formula; space group; case; experiment; theory; result
corundum-type indium(III) oxide; -; (0001) face, 7.4 Å thick; bulk In2O3 (corundum (α), R-3c): optical gap 3.7 eV; HSE06@PBE; calculated electronic band gap 2.91 eV
In (indium); -; (001)-oriented slab, thickness ≈ 14 Å, Au substituted for the outermost In; -; PBE; WF 4.71 eV
In3Al2GaN6; Cm; neutral Al-on-In antisite (site 1 of 2), 36-atom cell; -; HSE06; "calculated largest gap near EF 1.931 eV; calculated E_gap (HOMO-LUMO) 1.931 eV"
rock-salt lead selenide; Fm-3m, cubic; -; formation enthalpy -99.2 kJ/mol (give or take 0.031, by oxide-melt solution calorimetry); PBEsol; E_f -0.54 eV/atom